First-principles data

When cubic Fe4C (Pm-3m) (at the lattice parameters of V4C) is calculated with PBEsol, the calculated Eg is 0.0 eV.
We ran HSE06@PBE on cubic K2TaNbO6 (Fm-3m) and found that its calculated Eg is 3.6 eV. Experimentally, KTa0.5Nb0.5O3 (alloy) has a band gap of 3.6 eV.
When trigonal H2Sb2TiO6 (P-3m1) is calculated with LDA+U, the harmonic mean of the directional hole effective masses is 2.319 m0.
We ran rev-vdW-DF2 on rhombohedral La2Ag17 (R-3m) (remark: doubtful: it includes the strain energy of another functional's geometry) and found that its formation energy per atom is -0.1 eV atom⁻¹.
When CuAgCl2 (P-4m2) (at 3 GPa) is calculated with PBE, the calculated Eg is 0.4 eV.
When orthorhombic Au2ZnSnSe4 (Aem2) is calculated with r2SCAN, the average DOS within approximately ±0.4 eV of the Fermi level is 0.251 states/eV per atom.
When tetragonal Tl2FBr (P4/mmm) is calculated with r²SCAN+rVV10, the electron effective mass m* is 0.41 m0.
When trigonal Li2SbOF5 (P3_1) (-1.6% (0001) biaxial strain) is calculated with HSE06@PBE, the calculated Eg is 4.5 eV.
When tetragonal FeRu (P4/mmm) is calculated with PBE (remark: doubtful), the V/N is 12 A^3/atom.
We ran LDA on PbCd5S2Se4 (Cm) (+1.5% uniaxial strain along [010], other dimensions held) (remark: doubtful) and found that its harmonic mean of the directional hole effective masses is 0.890 m0.
We ran HSE06@PBE on γ-GaSe (+2% (0001) biaxial strain) and found that its calculated Eg is 1.1 eV. In experiments on unstrained GaSe (R3m), the band gap is 2.1 eV (Photoluminescence).
We ran r2SCAN on tetragonal BaSrTa2O6 (P4/mmm) (remark: doubtful) and found that its average DOS within approximately ±0.2 eV of the Fermi level is 0.240 states/eV per atom.
When ZB InP (+1.5% (001) biaxial strain) is calculated with GFN1-xTB (tight binding) (remark: without LO-TO splitting), the highest Γ-point phonon frequency is 327 1/cm. In experiments on unstrained InP (zincblende, F-43m), the highest zone-centre phonon is 308.2 cm⁻¹ (4.2 K, quoted from earlier work).
When PbTiO3 (Amm2) is calculated with PBE, the V/N is 13 A^3/atom. Measurements on PbTiO3 (P4mm) find a volume of 12.66 Å³/atom (90 K, diffraction).
We ran r2SCAN on orthorhombic HfZr2N3 (Cmmm) (remark: doubtful: it includes the strain energy of another functional's geometry) and found that its formation energy per atom is -2.0 eV atom⁻¹.
We ran revPBE on L12 PtAu3 and found that its calculated Eg is 0.0 eV.
We ran PET-OMat-S (machine-learned potential) on monoclinic TiNbCo2Si2 (P2_1/m) (remark: without LO-TO splitting) and found that its highest Γ-point phonon frequency is 429 1/cm.
We ran SevenNet-l3i5 (machine-learned potential) on tetragonal Pb2ZrHfO6 (I4mm) (remark: without LO-TO splitting) and found that its highest Γ-point phonon frequency is 780 1/cm.
When ScAlN2 (R-3m) is calculated with r2SCAN, the formation energy per atom is -1.7 eV atom⁻¹.
When hexagonal NbB2 is calculated with SevenNet-0 (machine-learned potential), the V/N is 9 A^3/atom.
When NaLi2S3 (Amm2) is calculated with LDA, the formation energy per atom is -1.0 eV atom⁻¹.
When delta′-Ti2N (I4_1/amd) is calculated with PBEsol, the formation energy per atom is -1.5 eV atom⁻¹. When Ti2N (P42/mnm) is measured, the formation enthalpy is -397.4 kJ/mol (handbook value quoted as experimental).
When Sn3GeO8 (P2/m) is calculated with MACE-MPA-0 (machine-learned potential), the G_VRH is 92.38 GPa, the Young's modulus (Voigt–Reuss–Hill average) is 237.2 GPa, the VRH Poisson's ratio is 0.284, the longitudinal sound velocity vl (polycrystalline) is 6.854 km/s, the transverse elastic wave velocity in the polycrystal is 3.767 km/s and the θD from elastic constants is 548.6 K.
When rhombohedral SnGeSi12 (R3m) (-0.75% (0001) biaxial strain) is calculated with PBEsol, the relative change in the (0001) interplanar spacing is 0.367 %.
When wurtzite InSb (-0.5% (11-20) biaxial strain) is calculated with revPBE+D3(BJ), the V/N is 35 A^3/atom. Measurements on unstrained InSb (F-43m) find a volume of 33.85 Å³/atom (diffraction).
When monoclinic Si5C3 (Cm) is calculated with MEAM (force field), the V/N is 13 A^3/atom.
When B2 TiRu (Pm-3m) is calculated with PBE, the bulk modulus B0 is 215 GPa.
We ran PBE on tetragonal Ba3ZnP2Se (P4/mmm) and found that its V/N is 35 A^3/atom.
When ZrAgTeSe (R3m) is calculated with PBEsol, the formation energy per atom is -0.6 eV atom⁻¹.
We ran PBE on orthorhombic WO3 (Cmcm) and found that its harmonic mean of the directional hole effective masses is 1.726 m0.
When orthorhombic Pb3TiZr2O9 (Cmmm) is calculated with PBEsol (remark: doubtful), the harmonic mean of the directional hole effective masses is 0.484 m0.
We ran PBEsol on hexagonal BiSbTe4 (P-6m2) and found that its formation energy per atom is 0.0 eV atom⁻¹.